{"compound": "trigonal Mg2SiO4", "space_group": "P-3m1", "experimental value": "Mg2SiO4 (forsterite, olivine, Pnma): band gap = 8.8 eV (approximate)", "method": "hybrid DFT (HSE06)", "calculated minimum vertical band gap [eV]": 6.674}
{"compound": "BaLa2SnO6", "space_group": "R3", "system": "+1.5% uniaxial strain along [0001]", "method": "r2SCAN+SOC", "calculated minimum vertical band gap [eV]": 4.008}
{"compound": "rhombohedral Ag2TlBiCl6", "space_group": "R3", "system": "+2% biaxial strain in the (0001) plane", "method": "hybrid DFT (HSE06)", "calculated minimum vertical band gap [eV]": 4.106}
{"compound": "tetragonal Al3P2As", "space_group": "P-4m2", "system": "at 4 GPa", "method": "hybrid DFT (HSE06)", "calculated minimum vertical band gap [eV]": 2.042}
{"compound": "β-BeO", "system": "+2% uniaxial strain along [110], other dimensions held", "experimental value": "unstrained BeO (wurtzite, P63mc): band gap = 10.6 eV", "method": "hybrid DFT (HSE06)", "calculated minimum vertical band gap [eV]": 9.016, "energy difference ΔE with respect to the unstrained lattice [meV atom⁻¹]": 3.475, "applied uniaxial stress (σ > 0 for tension) [GPa]": 7.791}
{"compound": "hexagonal YTeH", "space_group": "P-6m2", "method": "hybrid DFT (HSE06)", "calculated minimum vertical band gap [eV]": 2.265}
{"compound": "orthorhombic SrScAgS3", "space_group": "Cmcm", "system": "on the lattice of SrScAgSe3", "method": "hybrid DFT (HSE06)", "calculated minimum vertical band gap [eV]": 2.594}
{"compound": "tetragonal Cd2GeS4", "space_group": "I-4", "system": "on the lattice of Cd2GeSe4", "method": "DFT (r2SCAN)", "calculated minimum vertical band gap [eV]": 1.908}
{"compound": "LaLuO3", "space_group": "Pnma", "system": "+1% uniaxial strain along [100]", "experimental value": "unstrained LaLuO3 (perovskite, Pnma): optical gap = 5.6 eV", "method": "HSEsol", "calculated minimum vertical band gap [eV]": 6.236}
{"compound": "trigonal GaGeIO6", "space_group": "P312", "method": "HLE17", "calculated minimum vertical band gap [eV]": 1.651}
{"compound": "Cd2SSe", "space_group": "P-4m2", "system": "+3% biaxial strain in the (110) plane", "method": "GW (G0W0 from HSE06)", "calculated minimum vertical band gap [eV]": 1.820}
{"compound": "tetragonal MgCd2Be2Te5", "space_group": "I-4m2", "method": "hybrid DFT (HSE06)", "calculated minimum vertical band gap [eV]": 2.458}